{"formula": "orthorhombic iron tetraboride", "xc": "DFT-PBE", "remark": "doubtful: it includes the strain energy of another functional's geometry", "ΔHf [eV atom⁻¹]": -0.2}
{"formula": "Nb3N5", "sg": "Cmcm", "xc": "MACE-MPA-0 (machine-learned potential)", "ΔHf [eV atom⁻¹]": -0.8}
{"formula": "MgSn2O3", "sg": "Cmme", "xc": "r2SCAN+D3(BJ)", "ΔHf [eV atom⁻¹]": -1.7}
{"formula": "Cs2PbSnBrCl5", "sg": "I4mm", "xc": "DFT-PBEsol", "ΔHf [eV atom⁻¹]": -1.5}
{"formula": "ordered SnS1.5Se0.5", "sg": "R-3m", "xc": "PET-OMAD-S+D3(BJ) (machine-learned potential)", "ΔHf [eV atom⁻¹]": -0.5}
{"formula": "HgPb3S4", "sg": "Pm-3m", "xc": "DFT-PBEsol", "ΔHf [eV atom⁻¹]": -0.4}
{"formula": "SnSiGe2", "sg": "P3m1", "xc": "DFT-r2SCAN", "remark": "doubtful: it includes the strain energy of another functional's geometry", "ΔHf [eV atom⁻¹]": 0.1}
{"formula": "lithium hydride", "sg": "Fm-3m", "xc": "SevenNet-0 (machine-learned potential)", "ΔHf [eV atom⁻¹]": -0.4, "observed": "formation enthalpy -90.54 kJ/mol, or -0.4692 eV/atom (298.15 K)"}
{"formula": "tetragonal magnesium fluoride", "xc": "rVV10", "remark": "doubtful: it includes the strain energy of another functional's geometry", "ΔHf [eV atom⁻¹]": -3.7, "observed": "formation enthalpy -1113 kJ/mol (298 K)"}
{"formula": "indium monotelluride", "sg": "P63/mmc", "case": "ultrathin sheet, thickness 1 layer", "xc": "r2SCAN+D3(BJ)", "ΔHf [eV atom⁻¹]": -0.4}
{"formula": "SnGeSi10", "sg": "Pm", "xc": "MACE-MPA-0 (machine-learned potential)", "ΔHf [eV atom⁻¹]": 0.0}
{"formula": "Na2PtH6", "sg": "Fm-3m", "xc": "DFT (LDA)", "ΔHf [eV atom⁻¹]": -0.5}
{"formula": "hexagonal antiperovskite NaBa3N", "xc": "PET-OMat-S (machine-learned potential)", "ΔHf [eV atom⁻¹]": -0.3}
{"formula": "Ca2Cu3O5", "sg": "Immm", "xc": "DFT-PBEsol", "ΔHf [eV atom⁻¹]": -1.6}
{"formula": "YB6", "sg": "Pm-3m", "xc": "PBE+rVV10L", "remark": "doubtful: it includes the strain energy of another functional's geometry", "ΔHf [eV atom⁻¹]": -0.4}
{"formula": "ordered AgBiSe0.5S1.5", "sg": "R-3m", "xc": "PET-OMat-S (machine-learned potential)", "ΔHf [eV atom⁻¹]": -0.2}
{"formula": "RuPd2NiGe2", "sg": "P4/nmm", "xc": "SevenNet-0 (machine-learned potential)", "ΔHf [eV atom⁻¹]": -0.4}
{"formula": "Ta5NbC6", "sg": "C2/m", "xc": "DFT-PBEsol", "ΔHf [eV atom⁻¹]": -0.7}
{"formula": "VCrCl6", "sg": "R3", "case": "ultrathin sheet, thickness 1 layer", "xc": "MACE-MPA-0 (machine-learned potential)", "remark": "doubtful: it includes the strain energy of another functional's geometry", "ΔHf [eV atom⁻¹]": -1.3}
{"formula": "In3GaAl2As2Sb4", "sg": "C2", "xc": "DFT-r2SCAN", "ΔHf [eV atom⁻¹]": 0.0}
{"formula": "2H-TaS2", "sg": "P63/mmc", "xc": "PET-OMAD-S (machine-learned potential)", "remark": "doubtful: it includes the strain energy of another functional's geometry", "ΔHf [eV atom⁻¹]": -1.1, "observed": "formation enthalpy -354 kJ/mol (powder, Kubaschewski's thermochemical tables)"}
{"formula": "BiSb3Se5S", "sg": "Pm", "xc": "rev-vdW-DF2", "ΔHf [eV atom⁻¹]": -0.3}
{"formula": "ordered W0.75Mo0.25O3", "sg": "P4mm", "xc": "DFT-PBEsol", "ΔHf [eV atom⁻¹]": -2.1}
{"formula": "SnSi2Ge3", "sg": "I-4m2", "xc": "DFT-PBE", "remark": "doubtful: it includes the strain energy of another functional's geometry", "ΔHf [eV atom⁻¹]": 0.1}
{"formula": "SiGe5P8", "sg": "Pm", "xc": "PET-OMAD-S (machine-learned potential)", "ΔHf [eV atom⁻¹]": 0.2}
{"formula": "Fe3CoPtNi", "sg": "Amm2", "xc": "DFT-r2SCAN", "remark": "doubtful: it includes the strain energy of another functional's geometry", "ΔHf [eV atom⁻¹]": -0.1}
{"formula": "rock-salt indium nitride", "sg": "Fm-3m", "xc": "revPBE", "remark": "doubtful: it includes the strain energy of another functional's geometry", "ΔHf [eV atom⁻¹]": 0.5, "observed": "InN (P63mc): formation enthalpy -4.8 kcal/mol, or -0.104 eV/atom (298 K)"}
{"formula": "Fe2Ni3", "sg": "C2/m", "xc": "DFT-PBEsol", "ΔHf [eV atom⁻¹]": 0.0}
{"formula": "ordered Mg0.25Zn0.75S0.5Se0.5", "sg": "P3m1", "xc": "r2SCAN+D3(BJ)-ATM", "remark": "doubtful: it includes the strain energy of another functional's geometry", "ΔHf [eV atom⁻¹]": -1.1}
{"formula": "SnSb2Te4", "sg": "R-3m", "xc": "rVV10", "ΔHf [eV atom⁻¹]": -0.2, "observed": "formation enthalpy -143.6 kJ/mol (298 K, EMF measurements)"}
{"formula": "In3Al4PAs6", "sg": "Cm", "xc": "DFT-PBE", "ΔHf [eV atom⁻¹]": -0.4}
{"formula": "CoCuGa3", "sg": "P3m1", "xc": "DFT-PBEsol", "remark": "doubtful: it includes the strain energy of another functional's geometry", "ΔHf [eV atom⁻¹]": -0.2}